First-principles data

Within r²SCAN, the NiCu5(010) surface (space group C2/m) (11.3 Å slab) is found to have a WF of 4.50 eV.
Within PBE, TiTaN (space group Cmmm) is found to have an average volume per atom of 13.0 A^3/atom.
the GaAlNP(11-20) surface (space group P3m1) (8.7 Å slab) was studied in optB86b-vdW, where its E_vac − E_CBM equals 4.42 eV.
Within HSE06, a nanosheet of WMoS4 (space group C2/m) (1L nanosheet) is found to have a theoretical direct band gap of 2.385 eV. Measurements on bulk WMoS4 (alloy, P63/mmc) find a smallest direct gap of 1.92 eV (80 K, reflectance).
Within r²SCAN, the (0001) surface of Mn3Sn (space group P63/mmc) (6.5 Å film) is found to have an electronic DOS in a window of about ±0.2 eV centered on the Fermi energy of 0.834 states/eV per atom, a spin polarization near EF of -40.55 % and a largest local spin magnetic moment μ_spin of 3.819 Bohr magnetons.
the InAlN2(110) surface (space group I-42d) (6.6 Å slab) was studied in PW91 (remark: doubtful: it includes the strain energy of another functional's geometry), where its surface formation energy equals 1.76 J/m^2.
Within PBE, ScRu (space group R-3m) is found to have an average volume per atom of 16.6 A^3/atom. When ScRu (Pm-3m) is measured, the volume is 16.43 Å³/atom (diffraction).
Within r²SCAN, Cu2O (space group Pn-3m) is found to have a longitudinal sound velocity vl (polycrystalline) of 4.697 km s⁻¹, a polycrystalline transverse sound velocity of 1.089 km s⁻¹ and an elastic-constant Debye temperature TD of 158.5 K. Measurements on it find a longitudinal speed of sound of 4.5 km/s (single crystal) and a Debye temperature of 188 K (cuprite, 298 K).
Within LDA, Zn substituting for Si (next to 6 Si, 2 Ta, 1 Ti and 3 W) in TiW2TaSi4 (space group Pmm2) (25% Zn) is found to have an electronic DOS in a window of about ±0.4 eV centered on the Fermi energy of 0.605 states/eV per atom.
Within PW91, a silicon substitutional on arsenic in In2PAs (space group P-4m2) (substitution level 1/8) (remark: doubtful: it includes the strain energy of another functional's geometry) is found to have a substitutional energy of 1.57 eV.
Within PET-OMAD-S (machine-learned potential), the chalcopyrite CuGaTe2(110) surface (space group I-42d) (6.5 Å slab) is found to have a surface formation energy of 0.33 J/m^2.
the SrCd2Sb2(11-20) surface (space group P-3m1) (4.7 Å slab) was studied in r²SCAN, where its ionization potential (IP) equals 4.58 eV.
the α-NaHg(001) surface (10.7 Å slab) was studied in LDA, where its electronic DOS in a window of about ±0.2 eV centered on the Fermi energy equals 0.382 states/eV per atom.
the NiAs-type SnCu(10-10) surface (3.5 Å slab) was studied in LDA, where its theoretical band-gap energy equals 0.00 eV.
Within PBEsol, SnGeO4 (space group Pmn21) is found to have a crystal density of 6.548 g cm⁻³, a mean nearest-neighbour distance of 1.941 Å, an a of 3.066 Å, a b-axis lattice constant of 9.231 Å, a lattice parameter c of 4.576 Å and an average distance d_avg from Ge to the 6 nearest atoms of 1.928 Å.
A niobium substitutional on titanium in HfTiC2 (space group C2/m) (12.5% Nb substitution) was studied in PBEsol, where its a equals 10.48 Å, its b-axis lattice constant equals 3.166 Å, its lattice parameter c equals 5.471 Å, its mean dopant-site bond length (CN = 6) equals 2.226 Å and its volume change per atom equals 0.509 %.
A (010)-oriented slab of TiRuO4 (t_film ≈ 13 Å, surface ∥ parent {110}_tet, S replacing the outermost O) was studied in WC, where its WF equals 5.04 eV.
Within PBE, HfZrC2 (space group R-3m) is found to have an electronic DOS in a window of about ±0.4 eV centered on the Fermi energy of 0.153 states/eV per atom.
Ba2Pb2Zr3NbO12 (space group I4mm) was studied in MACE-MPA-0 (machine-learned potential), where its enthalpy of formation equals -2.86 eV atom⁻¹.
Within LDA, a nanosheet of 1T-Nb2CS2 (layer count 2) is found to have an electronic DOS in a window of about ±0.2 eV centered on the Fermi energy of 0.261 states/eV per atom.
Within PBEsol, the CuSbS2(100) surface (space group Pmn21) (3.9 Å slab) is found to have a mean nearest-neighbour distance of 2.345 Å, a film thickness (nucleus to nucleus) of 2.417 Å and a minimum nearest-neighbour distance of 2.188 Å.
Within HSE06@PBE, anatase HfO2 (space group I41/amd) is found to have a theoretical band-gap energy of 6.28 eV. Measurements on HfO2 (phase not stated) find a band gap of 5.8 eV (approximate value).
the TiWN2(11-20) surface (space group P-6m2) (5.7 Å slab) was studied in PBE, where its electronic DOS in a window of about ±0.2 eV centered on the Fermi energy equals 0.762 states/eV per atom.
Within PBE+D3(BJ), Al5Ga3Te2Se3S3 (space group P3m1) is found to have a crystal density of 3.925 g cm⁻³, a mean nearest-neighbour distance of 2.458 Å, an a of 3.767 Å, a lattice parameter c of 32.09 Å, an average distance d_avg from Ga to the 4 nearest atoms of 2.445 Å and an average distance d_avg from Al to the 4 nearest atoms of 2.502 Å.
ZrSiC2 (space group P63mc) was studied in PBE (remark: without LO-TO splitting), where its top zone-centre optical mode equals 782 cm^-1.
Within PBEsol, ε-Ag3Sn is found to have an electronic DOS in a window of about ±0.2 eV centered on the Fermi energy of 0.262 states/eV per atom.
HfTi3N4 (space group Pm-3m) was studied in PET-OMAD-S (machine-learned potential), where its energy relative to the composition-weighted average of HfN and TiN in their Fm-3m forms equals 27.66 meV atom⁻¹.
Within WC, the Cd2PCl(11-20) surface (space group R3m) (8.6 Å slab) (remark: doubtful: it includes the strain energy of another functional's geometry) is found to have a surface formation energy of 0.29 J/m^2.
ZrN (space group P63/mmc) ((0001) biaxial strain, ε∥ = +0.8%) was studied in optB88-vdW, where its electronic DOS in a window of about ±0.4 eV centered on the Fermi energy equals 0.262 states/eV per atom.
Within PBE, TiSiO4 (space group C2) is found to have an average volume per atom of 21.1 A^3/atom.
the LaBa2TaO6(010) surface (space group C2/m) (12.1 Å slab) was studied in PW91, where its ionization potential (IP) equals 4.70 eV.
Within vdW-DF-C09, a neutral missing sulfur atom (next to 1 Zr) in orthorhombic perovskite BaZrS3 (40-atom host supercell, chemical potentials taken from the elemental phases) (remark: doubtful: it includes the strain energy of another functional's geometry) is found to have a defect formation enthalpy ΔHf of 3.97 eV.